CaBaO2 [P4/mmm]
functional: evGW0@r2SCAN
computed band gap: 4.2 eV

Ti3ZrSi4 [Cm], -2% [100] uniaxial strain
functional: r2SCAN+D3(BJ)
computed band gap: 0.0 eV

Ni2ZrP2 [I4/mmm], ε_biax = +0.5% in the (100) plane
functional: DFT-HSE06
computed band gap: 0.0 eV

MnTiBaP2O [Pmmm]
functional: DFT-PBEsol
computed band gap: 0.0 eV

thortveitite (scandium disilicate) [C2/m]
functional: DFT-HSE06
computed band gap: 6.4 eV

V3ZrN4 [I4/mmm]
functional: SG4
computed band gap: 0.0 eV

AgPt2V [P4/mmm]
functional: DFT-HSE06
computed band gap: 0.0 eV

InCaCl3 [Cmcm], lattice fixed to that of CaInBr3
functional: DFT-HSE06
computed band gap: 4.2 eV

Fe2RuIrSr2Si4 [C222]
functional: DFT-HSE06
computed band gap: 0.0 eV

In2CuPd [Fm-3m]
functional: DFT-HSE06
computed band gap: 0.0 eV

chalcopyrite-type zinc silicon phosphide, at p = 10 GPa
functional: DFT-HSE06
computed band gap: 1.8 eV
experiment: ZnSiP2 (chalcopyrite, I-42d): band gap = 2.1 eV (earlier experiments on single crystals)

Zr3S4Se2 [P3m1]
functional: MS-PBEl
computed band gap: 0.8 eV